With r2SCAN meta-GGA, we obtain for the (10-11) surface of alpha-Zr (space group P63/mmc) (12.1 Å film) a work function of 3.85 eV. Experiment gives Zr (P63/mmc) a work function of 4.05 eV (photoelectric measurement).
Calculations on Pb6Te2SeS3 (space group C2/m) with DFT-LDA (remark: doubtful: it includes the strain energy of another functional's geometry) yield an energy of mixing from Pb2TeS and Pb2SeS in the R-3m structure of 7.132 meV/atom.